Compound, Space group, measured, Theory, Result
W₂Si₂SeS₇, "Pc, no. 7", -, HSE06+D3, ΔEf -0.75 eV per atom
RaCaTi₂O₆, "Pm3̄m, no. 221", -, r2SCAN+rVV10, magnetic moment 0.00 Bohr magnetons per atom
K₂CaZrTe₄, "P2/m, no. 10", -, r2SCAN+rVV10, bulk modulus K 31 GPa
LaCeO₂, "P4̄m2, no. 115", -, r2SCAN, volume per atom 21.6 Å³/atom
Sr₁₆Ti₆IrNbO₃₂, "P1, no. 1", -, r2SCANh, calculated Eg 1.96 eV
Cu₂CdSiTeS₃(0 0 1) surface, "Cm, no. 8", -, r2SCAN, E_surf 0.31 J/m²
Cr2MnC2, Pnma, -, r2SCAN, volume per atom 9.1 Å³/atom
Ba₂Bi₂O₅, "P3̄, no. 147", -, r2SCAN, ΔEf -2.02 eV per atom
tin(IV) selenide, "Pnma, no. 62", "SnSe2 (P-3m1): formation enthalpy -120 kJ/mol (298 K, thermochemical tables)", r2SCAN+rVV10, ΔEf -0.36 eV per atom
InAlSi₂Se₄S₂, "I4/mcm, no. 140", -, HSE06, calculated Eg 1.75 eV
Y2Zn3, Cmcm, -, r2SCAN, shear modulus μ 38 GPa; Young's modulus E 97 GPa
CaIn₂Te₂, "R3̄m, no. 166", -, HSE06, calculated direct band gap 0.97 eV; calculated Eg (with SOC) 0.17 eV